ordered Mo0.5W0.5O3 (P4mm) (superlattice period 1 + 1) was studied in DFT (PBEsol), where its density ρ equals 5.597 g/cm3, its mean nearest-neighbor separation equals 1.814 Å, its unit-cell parameter a equals 5.298 Å, its c equals 3.972 Å, its average bond length from W to its 6 closest atoms equals 1.928 Å and its average bond length from Mo to its 6 closest atoms equals 1.922 Å.
An atomically thin sheet of indium(II) selenide (InSe) (bilayer, one layer rotated by 180°, Se at the hollow site) was studied in hybrid DFT (HSE06), where its calculated min. direct gap equals 1.785 eV.
An atomically thin sheet of SnSSe (two monolayers stacked with a 180° twist, selenium above tin) was studied in PBEsol+D3(BJ)+SOC (remark: doubtful), where its electron affinity χ equals 5.7 eV.
A sheet of BiSbSeTe2 (two layers, turned 180°, Te over Se) was studied in r2SCAN+D3(BJ), where its unit-cell parameter a equals 4.236 Å, its mean nearest-neighbor separation equals 3.010 Å, its thickness excluding van der Waals radii equals 17.47 Å and its center-to-center interlayer distance equals 10.32 Å.
An atomically thin sheet of ordered In0.5Ga0.5S (two monolayers stacked with a 180° twist, sulfur above gallium) was studied in r2SCAN+D3(BJ) (remark: doubtful), where its ionization energy equals 5.9 eV.
Within PET-OMat-S (machine-learned potential), γ-Ni3Mo is found to have an enthalpy of formation of -0.1 eV per atom.
magnesium metagermanate (MgGeO3) (Cm) was studied in DFT (PBEsol), where its unit-cell parameter a equals 12.45 Å, its lattice parameter b equals 2.977 Å, its c equals 6.019 Å, its density ρ equals 4.448 g/cm3, its mean nearest-neighbor separation equals 1.831 Å and its angle β between the conventional lattice vectors a and c equals 104.0 °. Measurements on MgGeO3 (ilmenite, R-3) find a density of 4.97 g/cm³.
An atomically thin sheet of silicon ditelluride (SiTe2) (two monolayers stacked with a 180° twist, tellurium above silicon) was studied in PBE+D3(BJ), where its density of electronic states g(E) within roughly 0.2 eV on either side of the Fermi level equals 0.469 states/eV per atom and its interlayer binding energy of the bilayer equals 0.392 J/m².
Within PET-OMAD-S (machine-learned potential), Al4RuCuNbTi (P-4m2) (superlattice period 2 + 2) is found to have an enthalpy of formation of -0.3 eV per atom.
Within DFT (r2SCAN), a sheet of HfSeTe (two layers, parallel, Te over Hf) is found to have a density of electronic states g(E) within roughly 0.2 eV on either side of the Fermi level of 0.144 states/eV per atom.
Within DFT (PBEsol), TiZrSi2N4O2 (P1) (superlattice period 1 + 1) is found to have an enthalpy of formation of -1.8 eV per atom.
Ni2PtCoFe2Pd2 (Pmmm) (superlattice period 1 + 1) was studied in EAM (force field), where its average volume per atom equals 13 Å^3/atom.
Within DFT (PBE), L10 PdNi (superlattice period 1 + 1) is found to have a magnetic moment of 0.5 μB/atom.
Within hybrid DFT (HSE06), SnTiSr2O6 (P4/mmm) is found to have a calculated band gap E_g of 3.4 eV.
Within DFT (r2SCAN), BiLaTe2F2 (P3m1) (superlattice period 1 + 1) is found to have a density ρ of 6.441 g/cm3, a mean nearest-neighbor separation of 2.729 Å, a unit-cell parameter a of 4.291 Å, a c of 10.37 Å, an average bond length from Bi to its 3 closest atoms of 2.538 Å and an average bond length from La to its 3 closest atoms of 2.548 Å.
Ga2Pd2La (P4/nmm) was studied in PET-MAD-S 1.6 (machine-learned potential), where its average volume per atom equals 20 Å^3/atom.
Within PBE+D3(BJ), an atomically thin sheet of Bi2Te2S (two monolayers stacked with a 180° twist, tellurium above sulfur) (remark: doubtful) is found to have an electron affinity χ of 4.4 eV.
Within DFT (PBE), VGeSi (F222) is found to have a density of electronic states g(E) within roughly 0.4 eV on either side of the Fermi level of 0.560 states/eV per atom.
Within DFT (PBEsol), Sn2CuCoAg4 (Pm) (superlattice period 2 + 2) is found to have an average volume per atom of 17 Å^3/atom.
An atomically thin sheet of NiPtSe2 (two monolayers stacked with a 180° twist, selenium above nickel) was studied in PBE+D3(BJ), where its unit-cell parameter a equals 3.637 Å, its mean nearest-neighbor separation equals 2.372 Å, its thickness excluding van der Waals radii equals 10.06 Å and its center-to-center interlayer distance equals 6.388 Å.
Within optB88-vdW, VNbSc2Si4 (Pm) (superlattice period 2 + 2) is found to have an average volume per atom of 16 Å^3/atom.
Al4P2AsSb (I-4) was studied in DFT (PBEsol), where its direction-averaged hole mass m_h (harmonic mean) equals 0.373 mₑ.
Within DFT (PBE), Nb2KRbO6 (Pma2) (superlattice period 2 + 2) (remark: doubtful) is found to have a direction-averaged hole mass m_h (harmonic mean) of 1.665 mₑ.
tausonite (strontium titanium oxide) was studied in PET-OMat-S (machine-learned potential), where its average volume per atom equals 12 Å^3/atom. As measured, it has a volume of 11.85 Å³/atom (diffraction).